Computed values

r²SCAN gives RbIrBiO6 (P312) a volume of 18.0 Å³ per atom.
HSE06 gives L10 TiIr (-0.8% [110] uniaxial strain) a volume of 14.7 Å³ per atom. In experiments on unstrained TiIr (P4/mmm), the volume is 15.21 Å³/atom (diffraction).
PET-OMat-S (machine-learned potential) gives Fe4Co4SiGe3 (Pm) a volume of 11.7 Å³ per atom.
PET-OMat-S (machine-learned potential) gives Ca2LaInS4 (P2/m) (+2.4% biaxial strain in the (001) plane) a volume of 26.3 Å³ per atom.
MS-B86bl gives ZrSnSi2O8 (I-4) ((001) biaxial strain, ε = +1.5%) a volume of 10.1 Å³ per atom.
PBEsol predicts that Li2SiO3 (Cmc21) (+3.6% uniaxial strain along [010]) has a volume of 10.0 Å³ per atom. In the lab, unstrained Li2SiO3 (Cmc21) shows a volume of 9.84 Å³/atom (diffraction).
HSE06 gives metallic silver a volume of 17.7 Å³ per atom. In the lab, it shows a volume of 17.06 Å³/atom (diffraction).
r2SCAN+rVV10 gives C2H3AuClN (P21/m) a volume of 13.3 Å³ per atom.
r²SCAN gives Sc2MnGa (P4/mmm) a volume of 19.0 Å³ per atom.
SOGGA11 gives TaCoPtAl5 (Pmm2) a volume of 15.0 Å³ per atom.
PBEsol gives GdY2Zn6Al6 (Fmmm) a volume of 17.9 Å³ per atom.
PET-OMAD-S (machine-learned potential) predicts that KAgC2N2 (R-3m) has a volume of 23.6 Å³ per atom. As measured, KAgC2N2 (P-31c) has a volume of 23.02 Å³/atom (diffraction).
PET-OMat-S (machine-learned potential) predicts that Ti4InN2S (P-6m2) has a volume of 13.4 Å³ per atom.
SevenNet-0 (machine-learned potential) gives HfSi6C3Ge4 (Cm) a volume of 15.0 Å³ per atom.
PET-OMat-S+D3(BJ) (machine-learned potential) gives LiYI4 (P-1) a volume of 35.8 Å³ per atom.
r²SCAN predicts that InGaSbAs (Pm) has a volume of 28.7 Å³ per atom.
SevenNet-l3i5 (machine-learned potential) gives Mo3Cr2 (P4/mmm) a volume of 14.1 Å³ per atom.
PET-OMat-S (machine-learned potential) predicts that PdAuSi4 (P4/mmm) has a volume of 17.4 Å³ per atom.
LAK gives Li5NBr2 (Immm) a volume of 17.4 Å³ per atom.
PET-MAD-S 1.6 (machine-learned potential) gives Nb11W (Immm) (-0.75% [010] uniaxial strain) a volume of 18.0 Å³ per atom.
PBEsol predicts that Pb3CdTe4 (R-3m) ((0001) biaxial strain, ε = +2.4%) has a volume of 32.3 Å³ per atom.
SCAN+rVV10 gives CoIr3 (Pm-3m) (+2.4% biaxial strain in the (001) plane) a volume of 13.1 Å³ per atom.
MACE-MPA-0 (machine-learned potential) gives Nb2PtAl3 (R-3m) a volume of 15.7 Å³ per atom.
PBEsol gives Lu3O4At (P4/mmm) a volume of 17.0 Å³ per atom.